When unstrained Fe (Im-3m) is measured, the volume is 11.78 Å³/atom (298 K, diffraction). At the DFT-r2SCAN level, ε-Fe (-0.75% biaxial strain in the (11-20) plane) shows an atomic volume of 9.8 Å^3/atom.

At the DD-r²SCANH+SOC level, Li2Tl2STe3 (C2) (-1% biaxial strain in the (001) plane) shows a theoretical E_g^dir of 1.388 eV.

At the SOGGA level, Ca2Si3 (Immm) shows an atomic volume of 20.2 Å^3/atom.

According to DFT-PBEsol, TaAu5 (P-62m) has a density of states N(E) averaged over approximately E_F ± 0.2 eV of 0.371 states/eV per atom, a G_H of 55.72 GPa, a Hill-averaged Young's modulus of 152.8 GPa, an elastic tensor component C11 of 300.4 GPa, an elastic tensor component C12 of 167.3 GPa and an elastic tensor component C13 of 136.9 GPa.

At the MACE-MPA-0 (machine-learned potential) level, Co5Al4Ge (P4/mmm) (+1% uniaxial strain along [001], other dimensions held) shows a strain energy per atom of 1.031 meV per atom and a uniaxial stress (+ tensile, − compressive) of 2.781 GPa.

According to DFT-r2SCAN, rock-salt BaO (-2.4% biaxial strain in the (001) plane) has an atomic volume of 20.7 Å^3/atom.

According to DFT (LDA), Cs2AsF5 (I4mm) has an atomic volume of 20.4 Å^3/atom.

According to r²SCAN+rVV10, Sc2NiAs (Amm2) (-3% biaxial strain in the (001) plane, other dimensions held) has a density of states N(E) averaged over approximately E_F ± 0.2 eV of 0.519 states/eV per atom and a mean Fermi velocity ⟨v_F⟩ of 3.147 10⁵ m/s.

According to DFT-r2SCAN, La6In2NO (Fm-3m) has an aggregate compressional wave velocity V_P of 4.311 km/s, a v_t (polycrystal) of 2.507 km/s and a Debye temperature (elastic) of 277.2 K.

In experiments on Ta2Co (I4/mcm), the volume is 15.49 Å³/atom (diffraction). According to LAK, Ta2Co (I4/mcm) has an atomic volume of 16.0 Å^3/atom.

At the r²SCAN+D4 level, Zn2Si2PAs3 (C2) (+3% biaxial strain in the (001) plane) (remark: without LO-TO splitting) shows a highest Γ-point phonon frequency of 427 1/cm.

According to DFT-PBEsol, CdIn2GeSb2As2 (Fmm2) has a bulk modulus B_0 of 50 GPa.

According to PET-OMAD-S (machine-learned potential), Mg4Cu4Sn3Sb (P-43m) has a v_t (polycrystal) of 2.515 km/s and a Debye temperature (elastic) of 310.3 K.

At the DFT-HSE06 level, Ca3In6Bi2Sb (C2/m) shows a density of states N(E) averaged over approximately E_F ± 0.4 eV of 0.369 states/eV per atom and a mixing energy relative to CaIn2Bi and CaIn2Sb in the P4/mmm structure of 0.348 meV per atom.

According to BEEF-vdW, Mo2InGaO6 (Pm) has a theoretical band gap of 0.00 eV.

According to DFT-r2SCAN, Y2Sc2CAs2 (I4/mmm) has a ρ of 5.052 g/cc, a nearest-neighbor distance averaged over all atoms of 2.492 Å, a lattice constant a of 4.347 Å, a c of 14.95 Å and a ⟨d⟩ from the As site to its 9 NNs of 3.028 Å.

At the PET-OMat-S (machine-learned potential) level, Cu2ZnCl4 (I-42m) shows an elastic tensor component C44 of 14.59 GPa, a Voigt-Reuss-Hill Poisson ratio ν_VRH of 0.309, an aggregate compressional wave velocity V_P of 3.179 km/s, a v_t (polycrystal) of 1.671 km/s and a Debye temperature (elastic) of 196.7 K.

According to TPSS, Pb6S2Te3Se (Amm2) (remark: doubtful: it includes the strain energy of another functional's geometry) has a ΔH_f of -0.44 eV per atom.

According to DFT-r2SCAN, Rb2PoBr6 (I4/m) has a ΔH_f of -1.39 eV per atom.

At the DFT-PBEsol level, Cd4MgSe2Te3 (Imm2) shows a ΔH_f of -0.53 eV per atom.

At the SevenNet-l3i5 (machine-learned potential) level, FeNi3 (I4/mmm) shows a lowest zone-center optical phonon frequency (negative if imaginary) of 175.7 1/cm.

At the optB86b-vdW level, Ca2YLuCo4Ge4 (C2/m) shows a theoretical band gap of 0.00 eV.

At the r²SCAN+D4 level, Ba2CN2Br2 (C2/m) (-1.5% biaxial strain in the (001) plane, other dimensions held) shows a static relative permittivity of 7.2.

According to DFT-PBEsol, InAl4NAs4 (R3m) has a lowest zone-center optical phonon frequency (negative if imaginary) of 43.02 1/cm.

At the DFT-r2SCAN level, Hf3Pd (P4/mmm) shows an intrinsic resistivity at 300 K of 44.8 uOhm cm.

At the r²SCAN+rVV10 level, Ti3Rh2CoAl3 (P-62m) shows a magnetization M of 0.06 Bohr magnetons per atom.

At the HSE12 level, RhCu (P4mm) (on the lattice of PtCu) shows a theoretical band gap of 0.00 eV.

According to DFT-r2SCAN, Sr3ZnMg3Si2 (P-62m) (on the lattice of Sr3ZnAl3Si2) has an intrinsic resistivity at 300 K of 59.0 uOhm cm.

According to MACE-MPA-0 (machine-learned potential), CdInAlSe3Te (P1) has an atomic volume of 30.2 Å^3/atom.

At the ωB97X level, K2Na2PbO4 (C2/m) shows a theoretical band gap of 6.70 eV.

At the DFT (LDA) level, TiNi2Si2 (I4/mmm) shows a density of states N(E) averaged over approximately E_F ± 0.2 eV of 0.756 states/eV per atom.

At the DFT-PBEsol level, SrMnGe (P4/nmm) shows a ρ of 5.022 g/cc.